First-principles data

formula	space group	case	method	remark	result	observed
tetragonal Mn-Au compound MnAu2	I4/mmm	(001) biaxial strain, ε = -3%	AM05	-	magnetic moment 1.3 μB/atom	unstrained MnAu2 (tetragonal, I4/mmm): saturation moment per atom 1.16 μB (in a saturating field, field-induced ferromagnetic state, extrapolated to infinite field and 0 K, magnetization)
Zn4Sn2SiGeO12	R3	at 5 GPa	DFT-PBE	-	mean atomic volume 10 Å^3/atom	-
trigonal C3 Ge1 Si3 Sn1	P3m1	-	GFN1-xTB (tight binding)	-	DOS within ~0.2 eV of E_F 0.105 states/eV per atom; arithmetic mean of the Voigt and Reuss shear moduli 45.17 GPa; VRH Young's modulus 122.3 GPa; elastic stiffness coefficient c11 233.1 GPa; elastic stiffness coefficient c12 75.02 GPa; elastic stiffness coefficient c13 97.94 GPa	-
B1 CsBr	-	P = 2 GPa	DFT-PBE	without LO-TO splitting	maximum zone-center phonon frequency (no LO-TO splitting) 89 cm⁻¹	CsBr (Pm-3m) at ambient pressure: highest zone-centre phonon 76.39 cm⁻¹ (measured phonon dispersion)